Calculated properties

NbSeTe [P$\bar{3}$m1]; PBE+D3(BJ) (remark: without LO-TO splitting); top optical phonon 266 cm-1
2H-SiC, +0.75% biaxial strain in the (0001) plane; DFT (PBE) (remark: without LO-TO splitting); top optical phonon 809 cm-1; vs experiment: unstrained SiC (3-layer polytype, F-43m): highest zone-centre phonon 795 cm⁻¹ (Raman)
AlBN$_2$ [R3m], +2% biaxial strain in the (0001) plane, other dimensions held; PET-OMat-S (machine-learned potential) (remark: without LO-TO splitting); top optical phonon 982 cm-1
titanium vanadium niobium oxide TiV$_2$NbO$_8$ [Immm]; SevenNet-0 (machine-learned potential) (remark: without LO-TO splitting); top optical phonon 690 cm-1
zinc lead chloride ZnPbCl$_6$ [R$\bar{3}$]; MACE-MPA-0 (machine-learned potential) (remark: without LO-TO splitting); top optical phonon 251 cm-1
LiBiGe$_2$O$_6$ [P4/mmm]; SevenNet-0 (machine-learned potential) (remark: without LO-TO splitting); top optical phonon 818 cm-1
ordered Si$_{0.5}$Ge$_{0.5}$ [P3m1]; DFT (PBEsol) (remark: without LO-TO splitting); top optical phonon 469 cm-1; vs experiment: Si0.5Ge0.5 (diamond-type random alloy, Fd-3m): highest zone-centre phonon 490 cm⁻¹ (film, 300 K, Raman scattering)
RuSi2 [Fm-3m], on the lattice of CoSi2; DFT (PBE) (remark: without LO-TO splitting); top optical phonon 383 cm-1
MoSiC$_2$ [P6$_3$mc], -1% biaxial strain in the (0001) plane; MACE-MPA-0 (machine-learned potential) (remark: without LO-TO splitting); top optical phonon 677 cm-1
Ti2N2ClBr [Pmm2], +0.75% biaxial strain in the (001) plane; DFT-LDA (remark: without LO-TO splitting); top optical phonon 657 cm-1
scandium lead tantalum oxide ScPb$_2$TaO$_6$ [Amm2], +1% biaxial strain in the (001) plane; PET-OMat-S (machine-learned potential) (remark: without LO-TO splitting); top optical phonon 700 cm-1; vs experiment: unstrained ScPb2TaO6 (Fm-3m): highest zone-centre phonon 830 cm⁻¹ (Raman scattering)
Cr-Ni compound CrNi$_4$ [I4/m]; SevenNet-0 (machine-learned potential) (remark: without LO-TO splitting); top optical phonon 276 cm-1
Nb2Se5 [C2/m]; SevenNet-l3i5 (machine-learned potential) (remark: without LO-TO splitting); top optical phonon 263 cm-1
InSbTe$_4$ [Cmmm]; DFT (PBE) (remark: without LO-TO splitting); top optical phonon 133 cm-1
FeB-type TiSi [Pnma]; PET-OMAD-S (machine-learned potential) (remark: without LO-TO splitting); top optical phonon 457 cm-1
PbSb2O6-type CaSb2O6 [P-31m], +0.75% uniaxial strain along [1-100]; DFT (PBEsol) (remark: without LO-TO splitting); top optical phonon 647 cm-1
NaTl [Fd-3m]; PBE+D3(BJ) (remark: without LO-TO splitting); top optical phonon 160 cm-1
ordered Cd$_{0.5}$Zn$_{0.5}$Te [P$\bar{4}$m2], -1% uniaxial strain along [100]; DFT (PBEsol) (remark: without LO-TO splitting); top optical phonon 174 cm-1
hafnium vanadium silicide HfVSi$_2$ [Pmn2$_1$]; DFT-LDA (remark: doubtful: differences from other cells or methods may come from unequal k-meshes, smearings or other settings; without LO-TO splitting); top optical phonon 462 cm-1
rock-salt InN [Fm-3m]; RPBE (remark: without LO-TO splitting); top optical phonon 241 cm-1; vs experiment: InN (F-43m): highest zone-centre phonon 457 cm⁻¹ (film, Raman scattering)
Ti-Ta-Mo compound TiTaMo$_4$ [Amm2]; PET-OMat-S (machine-learned potential) (remark: without LO-TO splitting); top optical phonon 267 cm-1
B3NPAs [P3m1]; PET-MAD-S 1.6 (machine-learned potential) (remark: without LO-TO splitting); top optical phonon 1012 cm-1
MoSe2, sheet; DFT (PBE) (remark: without LO-TO splitting); top optical phonon 283 cm-1
barium lead zinc sulfide BaPb$_7$Zn$_4$S$_{12}$ [Pm]; PET-OMat-S (machine-learned potential) (remark: without LO-TO splitting); top optical phonon 302 cm-1